First-principles data

LiZnP [F-43m] by r2SCAN+rVV10 => crystallographic density D_x 3.73 g/cm^3, E_compound − E_competing phases -132 meV atom⁻¹, cohesive energy per atom 2.93 eV per atom
Mo₅B₆ [Cmmm, no. 65], (111) face by r²SCAN => surface energy σ 2.37 J/m²
Ag₂SiS₃ [P2₁/c, no. 14] by HSE06 => calculated minimum direct energy gap 2.71 eV
TiMnFe₄ [F4̄3m, no. 216], (331) face by r²SCAN => surface energy σ 2.47 J/m²
Te [P-3m1] by r²SCAN => formation energy per atom 0.09 eV per atom [experiment: Te (amorphous): formation enthalpy 2.7 kcal/mol (298 K, relative to crystalline Te)]
ZrNb₂O₆ [P4₂/mnm, no. 136], no spin by r²SCAN => formation energy per atom -3.02 eV per atom
MgI₂·2H₂O [C2/m, no. 12] by diffusion Monte Carlo on cohesion (with LDA's fixed nodes) => DMC cohesive energy 3.32 eV per atom
sodium metaborate [R3̄c, no. 167] by r²SCAN => net magnetization 0.00 Bohr magnetons per atom
nickel metasilicate [C2/c, no. 15] by r2SCAN+U => volume 10.7 Å3/atom
half-Heusler VRuSb by r²SCAN => net magnetization 0.00 Bohr magnetons per atom
Ag₂CdSiTe₃Se [Cm, no. 8] by r²SCAN => crystallographic density D_x 5.66 g/cm^3, E_compound − E_competing phases 36 meV atom⁻¹, cohesive energy per atom 2.87 eV per atom
Pd₆Tl₂B [P4/mmm, no. 123] by r²SCAN => volume 15.8 Å3/atom
Sc₄V₂O₉ [P3̄c1, no. 165] by r2SCAN+U => formation energy per atom -3.42 eV per atom
ZnIn₂SnP₄ [I4̄2m, no. 121] by r2SCAN+rVV10 => K_0 73 GPa
Li₂Nd₃In₄ [Amm2, no. 38], (122) face by r²SCAN => surface energy σ 0.96 J/m²
MoCoB [Pnma] by r²SCAN => volume 10.1 Å3/atom [experiment: volume 10.26 Å³/atom (diffraction)]
GdCoGa₅ [P4/mmm, no. 123], (102) face by r²SCAN => surface energy σ 1.25 J/m²
SrMg₂(PO₄)₂ [P3̄, no. 147] by HSE06 => calculated energy band gap 6.69 eV
Mg₂NbN₃ [C2/c, no. 15] by r²SCAN => volume 10.4 Å3/atom
TiCo6Ge6 [P6/mmm] by r²SCAN => K_0 191 GPa
Ti₃MnB₄ [Pm, no. 6], no spin by r²SCAN => crystallographic density D_x 5.14 g/cm^3, cohesive energy per atom 6.03 eV per atom, DOS at E_F 0.308 per eV per atom
YAl₃Ge₃ [P6₃/mmc, no. 194] by r²SCAN => net magnetization 0.00 Bohr magnetons per atom
KBiS2 [R-3m] by the relaxation of a second structure type (r2SCAN) => ΔE_g (DFT) on going to the chalcopyrite phase -0.15 eV, volume change on transformation to the chalcopyrite structure 22.3 %
Cs₂Th₂Se₅ [Cmce, no. 64] by HSE06 => calculated energy band gap 1.47 eV
švenekite (calcium dihydrogen arsenate) by r²SCAN => crystallographic density D_x 3.28 g/cm^3, E_compound − E_competing phases 23 meV atom⁻¹, cohesive energy per atom 4.22 eV per atom
ZrTiAs [I4/mmm] by the RPA on formation and cohesion (on r2SCAN's orbitals) (remark: from hcp Zr, hcp Ti and grey As) => formation energy in the random phase approximation -1.05 eV per atom
KSi2O4(OH) [C2/m] by r²SCAN => formation energy per atom -2.58 eV per atom
Nb₂V₃Si [P6₃/mmc, no. 194] by r²SCAN => volume 14.7 Å3/atom
Th₄NiGe₈ [Pmm2, no. 25], (113) face, no spin by r²SCAN => surface energy σ 1.10 J/m²
Co₄GaGe₃ [R3, no. 146] by r2SCAN, harmonic => r2SCAN wavenumber of the lowest Γ-point optical phonon (negative when imaginary) 134 1/cm, ω_max(Γ) (r2SCAN, no LO-TO splitting) 299 1/cm, softest cell-doubling zone-boundary phonon in r2SCAN (imaginary frequencies given as negative) 102 1/cm, largest-magnitude imaginary frequency in the r2SCAN phonon spectrum (shown as negative, 0 if none) 0 1/cm, maximum phonon frequency (r2SCAN) 310 1/cm, mean phonon wavenumber at the r²SCAN level 198 1/cm
KLiSO4 [P31c] by HSE06 => calculated energy band gap 7.35 eV
Nb3Ni3C [Fd-3m], (111) surface by r²SCAN => surface energy σ 2.26 J/m²